First-principles data

1. rhombohedral Rb₂Hg₃Sn₂F₁₂ (space group No. 148): r2SCAN+rVV10 with independent particles and HSE06's gap, at 589 nm refractive-index anisotropy Δn at 589 nm (when below the direct energy gap) 0.620, n at 589 nm (for ħω < direct E_g) 1.91
2. monoclinic Y₂Ti₃WO₁₂ (space group No. 14): r2SCAN meta-GGA ΔH_f -3.34 eV/atom
3. triclinic NaNbBr₂Cl₆ (space group No. 2), gap: HSE06, wavelength: 633, thickness: 500: r2SCAN with independent particles and HSE06's gap, at long wavelengths zero-frequency IPA refractive index n(0) 2.06, Δn(ω→0) in the IPA 0.421
4. orthorhombic Mo₄Rh₃B₄ (space group No. 69): DFT (PBE) density 9.15 g/cc, energy relative to competing phases 351 meV per atom, crystal binding energy relative to isolated atoms 6.21 eV/atom, density of states at the Fermi level 0.59 per eV per atom
5. 2H-LiNbSe₂ (space group No. 194): r2SCAN, averaged at 300 K average effective mass of holes 0.68 m_0
6. cubic RuP₂ (space group No. 225): r2SCAN meta-GGA net spin moment 0.00 μ_B/atom
7. KSb5S8 (space group Pc): r2SCAN+rVV10 (remark: without LO-TO splitting) highest optical phonon frequency at Γ 348 cm⁻¹
8. tetragonal Th₂Sb₂TeSe (space group No. 99): r2SCAN+rVV10 net spin moment 0.00 μ_B/atom
9. rhombohedral Rb₂Sn₂O₃ (space group No. 166): r2SCAN meta-GGA density 4.65 g/cc, crystal binding energy relative to isolated atoms 3.93 eV/atom
10. KMo3S3 (space group P63/m): DFT (PBEsol) density 4.82 g/cc
11. defect chalcopyrite ZnAl₂Te₄: r2SCAN meta-GGA lightest principal electron mass 0.29 m_0, largest principal value of the conduction-band effective mass tensor 0.33 m_0, electron density-of-states effective mass 0.626 m_0, vertical energy gap from the conduction band edge to the next band up 0.33 eV, m_h* along the lightest direction 0.71 m_0, hole effective mass in the heaviest direction 0.716 m_0
12. RbCuCdI6 (space group P2): r2SCAN+rVV10 theoretical band-gap energy 0.98 eV
13. orthorhombic Na₄Mo₃O₁₀Cl₂ (space group No. 42): r2SCAN meta-GGA density 3.54 g/cc, energy relative to competing phases 76 meV per atom, crystal binding energy relative to isolated atoms 4.83 eV/atom
14. hexagonal TlAcSe₂ (space group No. 194): r2SCAN, of the electrons alone real part of the refractive index 2.526, n_max − n_min 0.045
15. rhombohedral KSbTe₂ (space group No. 166): r2SCAN+rVV10 ΔH_f -0.61 eV/atom
16. monoclinic PrZrO₂N (space group No. 14): r2SCAN meta-GGA maximum directional lattice thermal conductivity at 300 K from the Boltzmann transport equation with r2SCAN 5.93 W/m·K, r2SCAN BTE mean free path Λ_50 at 50% thermal conductivity accumulation at 300 K 65.7 nm, directionally averaged lattice thermal conductivity κ_l at 300 K for a monoisotopic composition (Peierls–Boltzmann equation, r2SCAN) 5.43 W/m·K, four-phonon contribution to the total scattering rate of heat-carrying phonons at 300 K (BTE, r2SCAN) 6 %
17. tetragonal WO₃ (space group No. 129): HSE06 hybrid DFT theoretical band-gap energy 1.76 eV [experiment: WO3 (P21/c): band gap = 2.7 eV (indirect)]
18. K2WO4 (space group C2/m): r2SCAN meta-GGA ΔH_f -2.37 eV/atom [experiment: formation enthalpy = -1510.3 kJ/mol]
19. ZnN2H4Te (space group P21): r2SCAN+rVV10 volume per atom 12.8 A^3/atom [experiment: volume = 13.15 Å³/atom (293 K, diffraction)]
20. CuC6N4H8 (space group Fdd2): HSE06, on the structure from r2SCAN, of the electrons alone, at long wavelengths Δn (HSE06) 0.108, n (HSE06) 1.626
21. orthorhombic NaInTeSe (space group No. 69): r2SCAN+rVV10 net spin moment 0.00 μ_B/atom
22. tetragonal AgGaCl₄ (space group No. 112): r2SCAN+D4 net spin moment 0.00 μ_B/atom
23. CaN2 (space group I4/mmm): r2SCAN meta-GGA lowest optical phonon frequency 278 cm⁻¹, ω_max(Γ) without LO-TO splitting 1570 cm⁻¹, root-mean-square vibrational frequency 578 cm⁻¹
24. CaTi3N4 (space group C2/m): r2SCAN meta-GGA G 162 GPa, Young's modulus 386 GPa
25. trigonal Ca₃P₂ (space group No. 164): r2SCAN meta-GGA theoretical min. direct gap 2.55 eV
26. trigonal YSiBr (space group No. 164): r2SCAN+rVV10 layer exfoliation energy 13.8 meV Å⁻²
27. tetragonal Y₂Mg₂Ru (space group No. 139): r2SCAN+rVV10 theoretical band-gap energy 0.00 eV
28. delafossite YCuO2 (space group R-3m), temperature: 300, grain: 20: Boltzmann equation in PET-MAD, on a structure that the potential relaxed and DFT didn't coherence fraction κ_C/κ_L at 300 K (MLIP, BTE) 0.0 %, relative contribution of four-phonon processes to the scattering of heat-carrying modes at 300 K, from the Boltzmann transport equation with a machine-learned potential 14 %, thermal-conductivity-weighted median phonon mean free path at 300 K from the BTE with a machine-learning interatomic potential 160.2 nm, direction-averaged κ_L for 20 nm grains at 300 K from the phonon BTE with an MLIP 5.12 W/m·K
29. orthorhombic NaMgP (space group No. 62): r2SCAN meta-GGA electron effective mass m* 0.24 m_0
30. trigonal K₈Li₆Be₆GeF₃₀ (space group No. 143): HSE06 hybrid DFT theoretical band-gap energy 8.80 eV
31. Na3La3Sn2S8 (space group R3m): HSE06 hybrid DFT theoretical band-gap energy 1.33 eV
32. monoclinic Sr₆O₃N₂ (space group No. 12): DFT (PBE) net spin moment 0.00 μ_B/atom